SevenNet-l3i5 (machine-learned potential) predicts that Ca2SnSe4 (Cmmm) has a lowest optical phonon at the zone centre (negative if imaginary) of 53.80 cm⁻¹.
PBEsol+DMFT predicts that Fe6Sc2N (P4/mmm) (on the lattice of Fe6Ga2N) has a largest lasting moment of a d shell in the paramagnet of 1.318 μB, a largest instantaneous moment of a d shell of 2.083 μB and a mass enhancement of the quasiparticles of 2.386.
PBEsol gives Ru3Cu2Si5 (R-3m) a formation energy of -0.24 eV/atom.
PBEsol predicts that K2IrCl2Br4 (I4/mmm) has a density of states within about 0.2 eV of the Fermi level of 0.754 states/eV per atom.
r²SCAN predicts that Al5Ga3N8 (C222) (+1.5% uniaxial strain along [100]) (remark: doubtful) has a hole mass (harmonic mean over directions) of 0.773 m_e.
MACE-MPA-0 (machine-learned potential) gives Cu9Zn2 (C2/m) a formation energy of -0.05 eV/atom.
r2SCAN+D3(BJ)-ATM predicts that ScNaSnS4 (Imma) has a formation energy of -1.37 eV/atom.
Experimentally, As (R-3m) has a volume of 21.30 Å³/atom (4 K, diffraction). rVV10 predicts that As (C2/m) (remark: doubtful: it relaxed to a cell whose proportions differ from the given one's by over 8%) has a volume of 23.8 Å³/atom.
LDA predicts that CaMgCu2Sb2 (P-3m1) has a formation energy of -0.47 eV/atom.
PBEsol predicts that HgZn4S2Te3 (R3m) (+1% biaxial strain in the (0001) plane) has a volume of 25.9 Å³/atom.
HSE06 gives TiS2 (C2/m) a calculated smallest direct gap of 1.339 eV.
r²SCAN predicts that YSc2GaN4 (Cm) has an electron effective mass of 0.35 m_e.
r²SCAN gives BaPt3Ge (I4mm) (on the lattice of BaAu3Ge) a density of states within about 0.2 eV of the Fermi level of 0.591 states/eV per atom.
r²SCAN gives Cd5Hg2Te7 (R3m) (+3% biaxial strain in the (0001) plane, other dimensions held) an energy relative to the unstrained cell of 16.52 meV/atom and a mean in-plane stress, positive in tension of 2.457 GPa.
HSE06 gives rutile WO2 (P42/mnm) (+1% biaxial strain in the (100) plane, other dimensions held) a density of states within about 0.2 eV of the Fermi level of 0.156 states/eV per atom.
r2SCAN+rVV10 gives Cs2WOBr5 (I4mm) (remark: doubtful: a missing or small moment may come from starting with too little spin, or none) a calculated band gap of 0.00 eV.
HSE06 predicts that NbPb2S5Se (P3m1) (on the lattice of NbSn2S5Se) has a calculated band gap of 0.00 eV.
PBEsol+DMFT predicts that Na3FeO4 (I4/mmm) (remark: not the ground state) has a largest lasting moment of a d shell in the paramagnet of 3.069 μB and a largest instantaneous moment of a d shell of 3.326 μB.
LDA predicts that Zr4C2SO (R-3m) (remark: doubtful: it includes the strain energy of another functional's geometry) has a formation energy of -1.74 eV/atom.
r²SCAN predicts that TiMnIrPd (P42/mmc) has a density of states within about 0.2 eV of the Fermi level of 0.479 states/eV per atom, a spin polarisation near the Fermi level of -77.35 %, a shear modulus (Hill average) of 84.19 GPa, a Young's modulus (Hill average) of 220.7 GPa, an elastic constant C11 of 269.7 GPa and an elastic constant C12 of 130.6 GPa.
optPBE-vdW gives Fe2CoGe (P4/mmm) a volume of 11.9 Å³/atom.
PBEsol gives SrMnIrAs2 (F222) (+1.6% uniaxial strain along [001]) a volume of 19.3 Å³/atom.
PET-OMat-S (machine-learned potential) gives Hf3AlC (Cmcm) a volume of 17.4 Å³/atom.
PBEsol gives cubic perovskite NaNbO3 a lowest optical phonon at the zone centre (negative if imaginary) of -171.0 cm⁻¹.
r2SCAN+D3(BJ) predicts that GeH3BCl5NSi (P21/m) (at 1 GPa) has a calculated smallest direct gap of 5.467 eV.
PBEsol gives Mn5CoNi (R3m) (-1% biaxial strain in the (0001) plane) a density of states within about 0.2 eV of the Fermi level of 1.413 states/eV per atom, an energy relative to the unstrained cell of 4.104 meV/atom and a mean in-plane stress, positive in tension of -6.734 GPa.
PBEsol predicts that ZrVN2 (P3m1) (+2% biaxial strain in the (0001) plane) (remark: doubtful) has an energy relative to the unstrained cell of 8.181 meV/atom.
rigid-ion Morse (force field) predicts that ZrTi3O8 (Pm) (+1.2% uniaxial strain along [010]) has a volume of 12.0 Å³/atom.
HSE06 predicts that YLuN2 (P-3m1) (at 8 GPa) (remark: doubtful) has an extinction coefficient at 589 nm of 0.943.
Experimentally, unstrained Si (phase not stated) has an electron mass of 0.19 m_e (smallest effective mass). r²SCAN gives Si (C2/m) (+2.4% biaxial strain in the (010) plane) an electron effective mass of 0.28 m_e.
PBEsol predicts that SiNi3Ge2 (P3m1) has a density of 7.350 g/cm³, a mean distance to the nearest neighbour of 2.347 Å, a lattice constant a of 3.899 Å, a lattice constant c of 11.99 Å and a mean distance from the Si site to its first shell of neighbours of 2.522 Å.
MACE-MPA-0 (machine-learned potential) predicts that Mg2HgCdSe4 (P3m1) has a lowest optical phonon at the zone centre (negative if imaginary) of 26.31 cm⁻¹.